| Formula | Symmetry | Case | observed | Theory | Remark | Result |
|---|---|---|---|---|---|---|
| orthorhombic Ca2 Ga2 O5 | Ima2, No. 46 | hydrogen replacing oxygen (HO) (6-fold site), substituted fraction x = 1/20 | - | r2SCAN meta-GGA | - | theoretical maximum gap around the Fermi energy 3.472 eV; theoretical energy separation between the highest filled and lowest empty states 0.000 eV |
| monoclinic Ge1 Na2 Se3 | P2_1/c, No. 14 | arsenic replacing selenium (AsSe) (site 2 of 3), substituted fraction x = 1/24 | undoped Ge1 Na2 Se3 (P21/c): band gap 2.6 eV (absorption edge in optical transmission) | DFT (PBEsol) | doubtful | theoretical maximum gap around the Fermi energy 0.908 eV |
| Ag2In2SiSe6 | Cc | - | optical gap 1.72 eV (single crystal, 200 K) | AK13 | - | theoretical maximum gap around the Fermi energy 1.696 eV; theoretical energy separation between the highest filled and lowest empty states 1.696 eV |
| Ac2O3 | P-3m1 | - | - | DSH | - | theoretical maximum gap around the Fermi energy 6.122 eV; theoretical energy separation between the highest filled and lowest empty states 6.122 eV |
| layered LiNbO2 | - | sodium replacing lithium (NaLi), 25% Na substitution | - | RS-DDH | - | theoretical maximum gap around the Fermi energy 2.488 eV; theoretical energy separation between the highest filled and lowest empty states 2.342 eV |
| K2NiF4-type Ba2SnO4 | - | gold replacing tin (AuSn), substituted fraction x = 1/5 | - | optB86b-vdW | - | theoretical maximum gap around the Fermi energy 1.221 eV; theoretical energy separation between the highest filled and lowest empty states 0.123 eV |
| monoclinic Gd1 O4 Ta1 | P2/c, No. 13 | hafnium replacing tantalum (HfTa), 12.5% Hf substitution | - | HSE06 hybrid DFT | - | theoretical maximum gap around the Fermi energy 4.680 eV; theoretical energy separation between the highest filled and lowest empty states 0.734 eV; total spin moment ms of the cell 55 Bohr magnetons; max. atomic spin moment ms 6.942 Bohr magnetons |
| tetragonal Cd1 K2 O4 Ti1 | I-4, No. 82 | hafnium replacing titanium (HfTi), substituted fraction x = 1/4 | - | RS-DDH | - | theoretical maximum gap around the Fermi energy 5.480 eV; theoretical energy separation between the highest filled and lowest empty states 5.480 eV |
| tetragonal PbTiO3 | - | lithium replacing titanium (LiTi), substituted fraction x = 1/6 | - | r2SCAN meta-GGA | - | theoretical maximum gap around the Fermi energy 1.223 eV; theoretical energy separation between the highest filled and lowest empty states 0.000 eV |
| orthorhombic B2 K1 O6 Ta1 | Pmn2_1, No. 31 | - | - | r2SCAN+rVV10 | - | theoretical maximum gap around the Fermi energy 4.244 eV; theoretical energy separation between the highest filled and lowest empty states 4.244 eV |
| orthorhombic In1 N3 Sc1 Y1 | Pmmn, No. 59 | lead replacing indium (PbIn), substituted fraction x = 1/8 | - | DFT (PBEsol) | - | theoretical maximum gap around the Fermi energy 0.748 eV; theoretical energy separation between the highest filled and lowest empty states 0.000 eV |
| orthorhombic Cd2 Hg2 S1 Te3 | Pmm2, No. 25 | - | - | r2SCAN0 | - | theoretical maximum gap around the Fermi energy 1.475 eV; theoretical energy separation between the highest filled and lowest empty states 1.475 eV |
| α-OsP4 | - | - | band gap 0.4 eV (r, CdP4 type, powder, 300 to 500 K, thermal gap, twice the resistivity activation energy, resistivity vs temperature) | HSE06 hybrid DFT | - | theoretical maximum gap around the Fermi energy 1.265 eV; theoretical energy separation between the highest filled and lowest empty states 1.265 eV |
| monoclinic Al1 B1 Ga1 N3 | P2_1, No. 4 | germanium replacing boron (GeB), substituted fraction x = 1/6 | - | HSE06 hybrid DFT | - | theoretical maximum gap around the Fermi energy 3.148 eV; theoretical energy separation between the highest filled and lowest empty states 0.830 eV; total spin moment ms of the cell 1 Bohr magnetons; max. atomic spin moment ms 0.138 Bohr magnetons |
| LiSrBO3 | P21/c | Ga substituting for B, 1 in 4 | LiSrBO3 (P21/c): optical gap 5.81 eV (powder, Gd-doped phosphor study, sol-gel, diffuse reflectance) | vdW-DF-cx | - | theoretical maximum gap around the Fermi energy 3.550 eV; theoretical energy separation between the highest filled and lowest empty states 3.550 eV |
| LiNbO3-type ZnSnO3 | R3c | Co substituting for Sn, 1 in 8 | undoped ZnSnO3 (R3c): band gap 3.4 eV | HSE06 hybrid DFT | doubtful: the run may have ended in a false, metastable or unconverged electronic or spin state | theoretical maximum gap around the Fermi energy 1.803 eV; theoretical energy separation between the highest filled and lowest empty states 1.803 eV; total spin moment ms of the cell 1 Bohr magnetons; max. atomic spin moment ms 1.512 Bohr magnetons |
| Ba3MoO6 | C2/m | P substituting for O (4-fold site), 1 in 18 | - | PBE0 | - | theoretical maximum gap around the Fermi energy 2.426 eV; theoretical energy separation between the highest filled and lowest empty states 2.426 eV; total spin moment ms of the cell 1 Bohr magnetons; max. atomic spin moment ms 0.513 Bohr magnetons |
| cubic F3 Fr1 Mn1 | Pm-3m, No. 221 | - | - | HSE06 hybrid DFT | - | theoretical maximum gap around the Fermi energy 5.888 eV; theoretical energy separation between the highest filled and lowest empty states 5.888 eV; max. atomic spin moment ms 4.496 Bohr magnetons |
| monoclinic In1 K3 P2 | C2/c, No. 15 | - | - | HSE06 hybrid DFT | - | theoretical maximum gap around the Fermi energy 1.505 eV; theoretical energy separation between the highest filled and lowest empty states 1.505 eV |
| orthorhombic S1 Se1 Zn2 | Pmc2_1, No. 26 | copper replacing zinc (CuZn) (site 3 of 4), substituted fraction x = 1/16 | - | DFT-LDA | - | theoretical maximum gap around the Fermi energy 1.017 eV; theoretical energy separation between the highest filled and lowest empty states 0.000 eV |
| Mg3Cd5Te8 | Pm | neutral Mg vacancy (site 3 of 3), 32-atom cell | - | DSH | - | theoretical maximum gap around the Fermi energy 1.224 eV; theoretical energy separation between the highest filled and lowest empty states 0.658 eV; total spin moment ms of the cell 2 Bohr magnetons; max. atomic spin moment ms 0.400 Bohr magnetons |
| orthorhombic O4 Sn1 Sr2 | Cmce, No. 64 | - | optical gap 4.6 eV (roughly, at an unstated temperature, by optical absorption) | HSE06 hybrid DFT | - | theoretical maximum gap around the Fermi energy 4.672 eV; theoretical energy separation between the highest filled and lowest empty states 4.672 eV |
| trigonal Ba1 O8 S2 Zn1 | P-3, No. 147 | neutral interstitial sulfur (S_i), supercell of 36 atoms | - | vdW-DF-C09 | - | theoretical maximum gap around the Fermi energy 3.414 eV; theoretical energy separation between the highest filled and lowest empty states 3.414 eV |
| tetragonal Ba3 Cl2 In2 O5 | I4/mmm, No. 139 | - | - | PBEsol0 | - | theoretical maximum gap around the Fermi energy 3.582 eV; theoretical energy separation between the highest filled and lowest empty states 3.582 eV |